Simulation summary

We ran PBEsol on Ga$_{2}$AlInAs$_{2}$BiSb in Pm, no. 6 and found that its V/N is 27.7 Å^3/atom. When zinc telluride is calculated with PET-OMat-S (machine-learned potential), the V/N is 29.5 Å^3/atom. As measured, it has a volume of 28.22 Å³/atom (diffraction). When ZrNb2 in P-6m2 is calculated with r2SCAN, the V/N is 19.6 Å^3/atom. When PaSO in F$\bar{4}$3m, no. 216 is calculated with MACE-MPA-0 (machine-learned potential), the V/N is 18.4 Å^3/atom. We ran MACE-MPA-0 (machine-learned potential) on SnGeN2 in Ima2 and found that its V/N is 14.3 Å^3/atom. We ran PBE on K$_{2}$BiSbO$_{6}$ in P4/mmm, no. 123 and found that its V/N is 14.5 Å^3/atom. When PdPtSTe in R3m, no. 160 is calculated with r²SCAN+D3(BJ), the V/N is 19.8 Å^3/atom. When MoFe$_{2}$B$_{4}$ in Immm, no. 71 is calculated with CHGNet 0.3.0 (machine-learned potential), the V/N is 8.3 Å^3/atom. In the lab, it shows a volume of 8.47 Å³/atom (diffraction). When CsAlS2 in C2/c is calculated with PBEsol, the V/N is 30.0 Å^3/atom. We ran PBE on HgSe in P3221 and found that its V/N is 29.0 Å^3/atom. Experiment gives HgSe (F-43m) a volume of 28.15 Å³/atom (diffraction). We ran PBE on Mg$_{4}$SnSi$_{3}$N$_{8}$ in P3m1, no. 156 and found that its V/N is 11.8 Å^3/atom. When RbYCdAs$_{2}$ in Cmc2$_{1}$, no. 36 is calculated with PET-MAD-S 1.6 (machine-learned potential), the V/N is 27.6 Å^3/atom.